First-principles data

With HSE06@PBE, we obtain for the (001) facet of scheelite strontium tungstate (11.8 Å slab) a computed energy band gap of 6.19 eV.
Calculations on CoFe2O4 (space group Fd-3m) with PBE+U yield a net magnetization of 1.86 μB/atom. Experiment gives it a saturation moment per atom of 0.529 μB (spinel, 0 K).
Calculations on HfSnO4 (space group I41/amd, no. 141) with DFT (PBEsol) yield a mean atomic volume of 12.8 Å³/atom.
Calculations on C54 titanium digermanide (space group Fddd, no. 70) with PET-OMat-S (machine-learned potential) yield a mean atomic volume of 16.2 Å³/atom. In experiments on it, the volume is 15.97 Å³/atom (diffraction).
With PBEsol+D3, we obtain for the (010) facet of NaLiAl2Se4 (space group C2221, no. 20) (9.6 Å slab) (remark: doubtful: it includes the strain energy of another functional's geometry) an E_surf of 1.13 J m-2.
Calculations on a neutral S antisite on the Te site in SrCaSTe (space group R3m, no. 160) (pure-element reservoirs, 28-atom supercell) with PBE+D2 (remark: doubtful: it includes the strain energy of another functional's geometry) yield a defect formation energy of -0.78 eV.
With PET-OMAD-S (machine-learned potential), we obtain for Hf5Zr3C2N6 (space group Pm) a polycrystalline transverse sound velocity of 3.672 km s⁻¹ and a Debye temperature from elastic constants of 533.5 K.
Calculations on Fe4Ni (space group C2/m, no. 12) with DFT (PBEsol) yield a net magnetization of 2.06 μB/atom. Experiment gives Fe0.8Ni0.2 (alloy) a saturation moment per atom of 2.22 μB.
Calculations on a neutral S-site vacancy (next to 3 W) in a sheet of W2MoS6 (27-atom supercell) with r2SCAN meta-GGA yield an ionization potential of 5.84 eV.
With r2SCAN meta-GGA, we obtain for the (10-10) surface of Hf2ZrC3 (space group P-3m1) (11.3 Å film) an electronic density of states near the Fermi level (within about 0.2 eV) of 0.452 states/eV per atom.
With rSCAN, we obtain for a sheet of Sb2Te3 (space group R-3m) (1 layer) an ionization potential of 5.05 eV.
Calculations on a neutral N-site vacancy (site 2 of 4) in ZnIn6GeN8 (space group P3m1, no. 156) (pure-element reservoirs, 32-atom supercell) with DFT (PBE) yield a defect formation energy of 1.73 eV.
Calculations on the (11-20) facet of ordered ZnS0.5Se0.5 (space group R3m, no. 160) (7.8 Å slab) with DFT-LDA (remark: doubtful: it includes the strain energy of another functional's geometry) yield an E_surf of 0.55 J m-2.
With DFT (PBEsol), we obtain for the (010) facet of ordered Ta0.5Nb0.5P (space group Imm2, no. 44) (5.0 Å slab) a mean NN distance of 2.439 Å, a film thickness (nucleus to nucleus) of 3.351 Å and a shortest interatomic distance d_min of 2.369 Å.
Calculations on the (110) facet of chalcopyrite copper indium sulfide (7.9 Å slab) with PBE+D4 yield an ionization potential of 5.06 eV. Measurements on CuInS2 (I-42d) find an ionisation energy of 5.05 eV.
With PET-OMat-S (machine-learned potential), we obtain for ZrNbB4 (space group Immm, no. 71) a bulk modulus B_0 of 250 GPa.
Calculations on InGa5N6 (space group Cm, no. 8) with DFT (PBEsol) yield a bulk modulus B_0 of 177 GPa.
With DFT-LDA, we obtain for Ta3AlC2 MAX phase an electronic density of states near the Fermi level (within about 0.4 eV) of 0.201 states/eV per atom.
Calculations on HgSnN2 (space group P3m1, no. 156) with PET-OMat-S (machine-learned potential) yield a Voigt–Reuss–Hill shear modulus of 33.99 GPa, a Young's modulus E in the Hill approximation of 91.35 GPa, a stiffness matrix element C11 of 138.5 GPa, a stiffness matrix element C12 of 81.19 GPa, a stiffness matrix element C13 of 62.02 GPa and a stiffness matrix element C33 of 193.6 GPa.
With DFT (PBEsol), we obtain for a neutral Si antisite on the As site in chalcopyrite magnesium silicon arsenide (32-atom supercell) a net spin magnetization integrated over the cell of 0.998 μ_B and a highest spin magnetic moment among all atomic sites of 0.170 μ_B.
Calculations on WHfMoReSe8 (space group Pmm2, no. 25) with PBE+D3(BJ) yield an average bond length from Hf to its 6 closest atoms of 2.626 Å.
With rev-vdW-DF2, we obtain for Cu on the Hg site in PbHgS2 (space group R3m, no. 160) (on 1 of 7 sublattice sites) a length of lattice vector a of 4.054 Å, a lattice parameter c of 22.48 Å, an average distance from the impurity site to the 4 nearest atoms of 2.316 Å and a volume change per atom of -1.956 %.
With DFT (PBEsol), we obtain for the (11-20) facet of potassium bismuth sulfide (space group R-3m, no. 166) (12.3 Å slab) an ionization potential of 4.49 eV.
Calculations on Sb on the Sn site in tetragonal stannous oxide (6.25% Sb doping) with DFT-LDA yield an electronic density of states near the Fermi level (within about 0.4 eV) of 0.062 states/eV per atom.
Calculations on Na2AlInSi4O12 (space group C2, no. 5) with MACE-MPA-0 (machine-learned potential) yield a bulk modulus B_0 of 107 GPa.
Calculations on the (10-10) surface of wurtzite AlSb (space group P63mc) (11.4 Å film) with HSE06@PBE yield a computed minimum direct band gap of 1.695 eV. Experiment gives bulk AlSb (F-43m) a smallest direct gap of 2.22 eV (300 K).
With DFT (PBEsol), we obtain for ordered Ge1.5Si1.5N4 (space group P-6, no. 174) a length of lattice vector a of 7.864 Å, a lattice parameter c of 3.006 Å, a theoretical density of 4.271 g cm⁻³, a mean NN distance of 1.772 Å and an average bond length from Si to its 4 closest atoms of 1.751 Å.
With r2SCAN meta-GGA, we obtain for the (100) facet of SrPd2Ge2 (space group I4/mmm, no. 139) (8.7 Å slab) an electronic density of states near the Fermi level (within about 0.2 eV) of 0.564 states/eV per atom.
With DFT-LDA, we obtain for neutral interstitial Se in TiSSe (space group P3m1, no. 156) (pure-element reservoirs, 27-atom supercell) (remark: doubtful: it includes the strain energy of another functional's geometry) a defect formation energy of 2.68 eV.
With r2SCAN meta-GGA, we obtain for the (11-20) facet of ordered Ga0.5Al0.5N (space group P3m1, no. 156) (9.5 Å slab) a computed energy band gap of 2.74 eV.
With HSE06 hybrid DFT, we obtain for a sheet of ThTe3 (space group P21/m) (2 layers) an ionization potential of 5.92 eV.
Calculations on ordered Sn0.25Ge0.75 (space group I-42d, no. 122) with MACE-MPA-0 (machine-learned potential) yield a ΔE_f of 0.18 eV per atom.